tetragonal SrGaAlS4 (strontium gallium aluminum sulfide) in P4/nbm was studied in rev-vdW-DF2, where its calculated lowest direct bandgap equals 2.656 eV.
The (100) surface plane of orthorhombic Cd3Mg2Se2Te3 in Imm2 (8.9 Å slab) was studied in r²SCAN (remark: doubtful: the cells may differ in a second way, such as a distortion that only some of them made, so their differences needn't come from the stated change), where its calculated lowest direct bandgap equals 1.996 eV.
An isolated sheet of trigonal HgB2C8N8 in P-3m1 (N = 2 layers) was studied in HSE06+D3, where its calculated lowest direct bandgap equals 6.162 eV.
The (11-20) surface plane of hexagonal Cs-Sn-Bi compound CsSnBi in P63mc (9.2 Å slab) was studied in vdW-DF3-opt1, where its calculated lowest direct bandgap equals 0.510 eV.
Within HSE12+SOC, a thin film exposing the (100) face of AgAlO2 (silver aluminum oxide) (~11 Å thick) is found to have a calculated lowest direct bandgap of 2.605 eV.
An isolated sheet of monoclinic CdPb2O2Cl2 in C2/m (1-layer) was studied in HSE, where its calculated lowest direct bandgap equals 4.235 eV.
An isolated sheet of monoclinic YGaI4 (yttrium gallium iodide) in C2/m (N = 2 layers) was studied in HSE, where its calculated lowest direct bandgap equals 2.010 eV and its hole eff. mass (directional harmonic avg.) equals 0.523 mₑ.
An isolated sheet of monoclinic Pt2SSe3 in Cm (1-layer) was studied in HSE06+D3(BJ), where its calculated lowest direct bandgap equals 2.045 eV.
A sheet of CaCdI4 in C2/m (2 layers) was studied in HSE06+D3, where its calculated lowest direct bandgap equals 3.556 eV and its hole eff. mass (directional harmonic avg.) equals 1.017 mₑ.
An isolated sheet of monoclinic Hf3SnSe8 (hafnium tin selenide) in P2/m (1-layer) was studied in HISS, where its calculated lowest direct bandgap equals 1.390 eV.
The (100) surface plane of tetragonal In2Ga3Sb5 (indium gallium antimonide) in I-4m2 (4.4 Å slab) was studied in r²SCAN, where its calculated lowest direct bandgap equals 0.963 eV. As measured, bulk Ga0.6In0.4Sb (alloy, F-43m) has a band gap of 0.4 eV (polycrystal, 300 K, electrical and optical).
The (100) surface plane of tetragonal Al2InAs2Sb in I-4m2 (6.3 Å slab) was studied in HSE03, where its calculated lowest direct bandgap equals 0.871 eV.
Within TASK, the (010) surface of MgSbSe2Br in C2/m (7.9 Å film) is found to have a calculated lowest direct bandgap of 2.556 eV.
Within HSE, the (100) surface of Sr2GaNbO6 in I4/m (11.1 Å film) is found to have a calculated lowest direct bandgap of 4.377 eV. Measurements on bulk Sr2GaNbO6 (I4/m) find a band gap of 3.8 eV (powder, diffuse reflectance).
Within HSE06@PBE, the (100) surface of θ-Al2O3 in C2/m (17.2 Å film) is found to have a calculated lowest direct bandgap of 6.471 eV. Experiment gives bulk Al2O3 (α, R-3c) a band gap of 8.8 eV (300 K).
A thin film exposing the (110) face of Cs2RbScF6 (cesium rubidium scandium fluoride) (film thickness ~13 Å, plane indexed on the ordered lattice, Br replacing the outermost F atoms) was studied in HISS+SOC, where its calculated lowest direct bandgap equals 3.673 eV.